## wurtzite aluminum nitride, +3% [11-20] uniaxial strain, lateral dimensions fixed
GGA-PBEsol results
electron effective mass m*: 0.29 m₀

## cubic strontium fluoride, (001) plane strained biaxially by -0.8%
LDA results
strain energy: 0.940 meV per atom
mean in-plane stress σ∥ (positive = tensile): -1.220 GPa

## Hf4Si3GeS4 (I-42m, No. 121)
PET-OMAD-S (machine-learned potential) results
cell volume per atom: 16.4 Å3/atom

## stishovite (silica) (P42/mnm, No. 136), -2% uniaxial strain parallel to [110]
PBEsol+D3(BJ) results
cell volume per atom: 7.7 Å3/atom
measured: unstrained SiO2 (P42/mnm): volume = 7.75 Å³/atom (diffraction)

## zincite (zinc oxide), (0001) plane strained biaxially by -1.6%
HSE06@PBE results
computed minimum direct band gap: 2.567 eV
measured: unstrained ZnO (P63mc): band gap = 3.37 eV (powder, 10 K, photoluminescence)

## TiNbB (P3m1)
GGA-PBEsol results
remark: doubtful
ωp ∥ c: 2.396 eV

## PdNiSn2 (P-3m1, No. 164)
PET-OMat-S (machine-learned potential) results
lowest optical phonon frequency at Γ (imaginary shown as negative): 127.4 1/cm

## body-centered cubic niobium, -1% uniaxial strain parallel to [110]
EAM (force field) results
cell volume per atom: 18.1 Å3/atom
measured: unstrained Nb (Im-3m): volume = 18.07 Å³/atom (diffraction)